At the r2SCAN level, MgNiO2 in P4/mmm shows a largest atomic moment of 1.56 μB, a magnetisation of 0.00 T and a lead of parallel spins over the best other order of -197 meV per magnetic atom.

At the the RPA on formation and cohesion (on PBEsol's orbitals) level, ZrNiGa in P-62m (remark: from hcp Zr) shows a formation energy by the RPA of -0.70 eV per atom.

At the HSE06 level, Th3P4 in I-43d shows a computed band gap of 0.67 eV. When it is measured, the band gap is 0.44 eV (experimental value quoted from Schoenes et al.).

According to diffusion Monte Carlo on cohesion (with LDA's fixed nodes), Y2O3 in R-3 has a cohesive energy by diffusion Monte Carlo of 7.31 eV per atom. When Y2O3 (cubic, Ia-3) is measured, the cohesive energy is 7.27 eV per atom (atomization enthalpy at 298 K, thermochemical cycle).